crystal, symmetry, case, expt., theory, remark, result
Fe4LaO12Sr3, Im-3m, "neutral antisite La on the Sr sublattice (LaSr), periodic cell with 40 atoms", -, BEEF-vdW, doubtful, spin polarization ratio near the Fermi energy -53.38 %
Bi2O2S, Pnnm, "(001) surface plane, 5.7 Å slab", -, HISS, -, VBM depth below vacuum 5.73 eV
ZrFeGa5, P4/mmm, "neutral Fe vacancy, 28-atom cell, from the pure elements", -, DFT-HSE06, doubtful: it includes the strain energy of another functional's geometry, formation energy -0.67 eV
I6In2Zr, R-3, "two-dimensional structure, N = 3 layers", -, HISS, -, calculated bandgap energy 2.19 eV
MgAg2AsS4, I-4, "Cd substituting for Ag (site 2 of 2), 1 in 8", -, DFT-PBEsol, -, DOS within ~0.4 eV of EF 0.276 states/eV per atom
RbNa2AuO2, Pnnm, "(010) surface, 10.1 Å film", -, DFT-PBEsol, -, γ_surf 0.45 J/m^2
Bi3Te2S, P-3m1, "Se substituting for Te (3-fold site), 1 in 16", -, HSE06+D3(BJ), -, calculated ε(lowest unoccupied) − ε(highest occupied) 0.067 eV
As4Ba2Fe2OTi2, Fmmm, "P-on-As substitution (PAs) (next to 4 Ti), 1 of 12 replaced", -, DFT-r2SCAN, -, "length of lattice vector a 5.656 Å; cell length b 5.660 Å; unit cell dimension c 27.01 Å; ⟨dNN⟩ (dopant site, 4-fold coordination) 2.594 Å; volumetric strain based on volume per atom -0.533 %"
CeSe3Yb, Cmcm, "(100) surface plane, 4.0 Å slab", -, DFT-HSE06, -, electron affinity χ 4.81 eV
Fe2GaTi3, P4/mmm, "(110) surface plane, 8.2 Å slab", -, DFT-r2SCAN, -, calculated bandgap energy 0.00 eV
AuCuPtTi, I-4m2, "(100) surface plane, 5.8 Å slab", -, DFT-r2SCAN, -, DOS within ~0.2 eV of EF 0.910 states/eV per atom
FeMn4Ti5, P4/mmm, "(101) surface plane, 5.8 Å slab", -, DFT-PBEsol, doubtful, DOS within ~0.2 eV of EF 0.830 states/eV per atom; spin polarization ratio near the Fermi energy -4.29 %; largest on-site spin moment 3.510 μB
HfMn4Ti6Zr, I4/mmm, -, -, DFT-PBEsol, -, bulk modulus B0 149 GPa
Cs2NaTiCl6, -, "(110) film, about 11 Å thick", -, DFT-PBEsol, -, net spin moment 0.10 μB/atom
ordered Cd0.6Hg0.4Te, Imm2, "(100) surface plane, 4.6 Å slab", -, PET-OMat-S (machine-learned potential), -, γ_surf 0.12 J/m^2
NaZnSb, P4/nmm, under -1.5% of biaxial strain in the (001) plane, "unstrained NaZnSb (tetragonal PbClF (Cu2Sb) type, P4/nmm): a = 4.42, c = 7.478 Å (single crystal, 173 K, single-crystal X-ray diffraction)", DFT-PBEsol, -, length of lattice vector a 4.331 Å; unit cell dimension c 7.481 Å
SrMg6Au4, P-6m2, "neutral Mg vacancy (12-fold site), 33-atom cell", -, vdW-DF3-opt2, -, DOS within ~0.4 eV of EF 0.419 states/eV per atom
InNbNi6, P4/mmm, -, -, PBEsol+DMFT, -, largest persistent d-electron local moment in the paramagnet 0.060 μB; largest instantaneous d-shell magnetic moment 1.733 μB; quasiparticle mass enhancement 1.302
Pt2Sc3, -, "(10-10)-oriented slab, thickness of about 12 Å, with substitution of the outermost Pt by Pd", -, DFT-PBEsol, -, work function φ 3.75 eV
rhombohedral KO3I, R3m, "(11-20) surface, 9.2 Å film", -, DFT-r2SCAN, -, VBM depth below vacuum 6.32 eV
BaGa4, I4/mmm, "Pb-on-Ga substitution (PbGa) (4-fold site), 1 of 20 replaced", -, r2SCAN+SOC, -, DOS within ~0.4 eV of EF 0.245 states/eV per atom
CuSnZr, P63mc, -, -, r2SCAN+D3(BJ)-ATM, -, volume per atom 18.5 Å^3/atom
S8TaV2W, P3m1, "neutral antisite W on the vanadium sublattice (W_V) (site 2 of 2), 36-atom simulation cell, with respect to the elemental phases", -, r2SCAN+D3(BJ), doubtful: it includes the strain energy of another functional's geometry, formation energy 0.69 eV
beta-As2Co2O7, C2/m, "(110) surface plane, 5.0 Å slab", -, r2SCAN+rVV10, -, γ_surf 0.75 J/m^2
GeS, P3m1, -, GeS (Pnma): volume 20.48 Å³/atom (diffraction), rev-vdW-DF2, -, volume per atom 23.4 Å^3/atom
Nb6VPd, I4/mmm, "W substituting for V, 1 in 4", -, DFT-HSE06, -, substitutional energy -0.10 eV
HfVS2Se2, Cm, "neutral S vacancy (next to 2 Hf and 1 V), 36-atom cell", -, r2SCAN+D3(BJ), -, DOS within ~0.4 eV of EF 0.301 states/eV per atom; spin polarization ratio near the Fermi energy 90.85 %; total spin moment per cell 8 μB; largest on-site spin moment 1.573 μB
CsFS2Th, P21/m, "(010) surface plane, 8.4 Å slab", -, DFT-r2SCAN, -, electron affinity χ 1.92 eV
L12 NbRu3, Pm-3m, "Zn substituting for Nb, 1 in 8", -, BLYP, doubtful: it includes the strain energy of another functional's geometry, substitutional energy 1.65 eV
Hf2RhTi3, R-3m, "Ru-on-Rh substitution (RuRh), 1 of 4 replaced", -, DFT-r2SCAN, -, DOS within ~0.4 eV of EF 1.215 states/eV per atom
ZrTiWTe6, P312, -, -, r2SCAN+rVV10, doubtful: the cell and its end members may not have kept one structure, energy relative to the composition-weighted average of ZrTi2Te6 and ZrW2Te6 in their P-31m forms 14.93 meV per atom
Al2CoNi2, -, "(001)-oriented slab, ≈7-Å-thick layer with the outermost Ni substituted by Pt, indices in the ordered crystal's lattice basis", -, DFT-HSE06, -, DOS within ~0.2 eV of EF 0.223 states/eV per atom